Computed values

formula	symmetry	method	remark	result	experimental value
TlBS2	Cc, No. 9	GGA-PBE	-	volume 23.4 Å^3/atom	TlBS2 (R-3m): volume 20.49 Å³/atom (diffraction)
Ba2BiInSe5	Cmc21, No. 36	HSE	-	calculated bandgap 1.81 eV	optical gap 1.4 eV (powder, 298 K, diffuse reflectance)
LaF3	P63/mmc, No. 194	r2SCAN+rVV10	-	D_calc 5.99 g/cm3; atomization energy per atom 6.26 eV/atom	LaF3 (P-3c1): density 5.936 g/cm³, cohesive energy 6.13 eV per atom (heats of formation)
CrV2I6	C2/m, No. 12	r2SCAN+rVV10	the magnetic order is undecided	magnetic moment 0.00 μB/atom	-